TlHg₆Tm (space group P-6m2) was studied in r2SCAN meta-GGA, where its atomic volume equals 24.6 Å³ per atom.
Si2B2O7 (space group P1) was studied in r²SCAN+rVV10, where its atomic volume equals 12.2 Å³ per atom.
Within r2SCAN meta-GGA, SrLiN (space group P4₂/mmc) is found to have an atomic volume of 18.2 Å³ per atom.
Within r²SCAN+rVV10, AgYCa₂Se₄ (space group Cmmm) is found to have an atomic volume of 24.9 Å³ per atom.
K₂ZnC₂O₆ (space group C2/m) was studied in r2SCAN meta-GGA, where its atomic volume equals 12.0 Å³ per atom.
Within r2SCAN meta-GGA, Pb₂B₂O₅ (space group P-1) is found to have an atomic volume of 14.2 Å³ per atom.
Within r2SCAN meta-GGA, TlCrO3 (space group Pnma) is found to have an atomic volume of 11.1 Å³ per atom.
Within r2SCAN meta-GGA, Zr₂Ge₂SbTe (space group P2₁/m) is found to have an atomic volume of 21.5 Å³ per atom.
Within r2SCAN meta-GGA, NaLiN₂O₆ (space group R-3) is found to have an atomic volume of 10.7 Å³ per atom.
NaAsTe₂ (space group C2/c) was studied in HSE06 hybrid DFT, where its atomic volume equals 31.8 Å³ per atom.
Within r2SCAN meta-GGA, LiN₃ (lithium azide) (space group P6/mmm) is found to have an atomic volume of 14.3 Å³ per atom.
Within HSE06+D3, LaI₃ (lanthanum(III) iodide) (space group Cmcm) is found to have an atomic volume of 36.6 Å³ per atom.
Y₂PSe (space group P4/mmm) was studied in r2SCAN meta-GGA, where its atomic volume equals 23.3 Å³ per atom.
Within r2SCAN meta-GGA, CaAu (space group Cmcm) is found to have an atomic volume of 25.1 Å³ per atom.
Pt₃TlO₄ (space group Fm-3m) was studied in r2SCAN meta-GGA, where its atomic volume equals 14.2 Å³ per atom.
MgCl₂ (anhydrous magnesium chloride) (space group Pnma) was studied in r²SCAN+rVV10, where its atomic volume equals 21.7 Å³ per atom. In experiments on MgCl2 (P-3m1), the volume is 22.68 Å³/atom (diffraction).